DFT results

r2SCAN meta-GGA run on Rb2Fe2Nb4O13 in C2/m finished: largest on-site spin moment = 3.670 Bohr magnetons
r2SCAN meta-GGA run on InF3 in Pm-3m, -3.6% biaxial strain in the (001) plane, other dimensions held finished: average nearest-neighbor distance ⟨dNN⟩ = 2.016 Å, min. In–1NN distance = 1.998 Å, distance from indium to the furthest atom in its first coordination sphere = 2.072 Å
DFT (PBEsol) run on Sn3Cu2Ni6Pd in P-3m1, at 3 GPa finished: average volume per atom = 13 Å^3/atom
WC run on TiBi2SrO6 in P4/mmm finished: magnetic moment per atom = 0.2 Bohr magnetons per atom
DFT (PBEsol) run on ThSb2 in P4/nmm finished: average volume per atom = 29 Å^3/atom [lab value: volume 28.97 Å³/atom (diffraction)]
PET-OMat-S (machine-learned potential) run on VNa2CS in P-6m2 finished: lowest Γ-point phonon frequency excluding acoustic modes (imaginary reported as negative) = -177.4 cm-1
TPSS run on AlGaSb2 in P-4m2 finished: average volume per atom = 30 Å^3/atom
GW (G₀W₀@PBE) run on Li3OCl in Pm-3m, +2.25% biaxial strain in the (111) plane finished: calculated minimum direct energy gap = 7.082 eV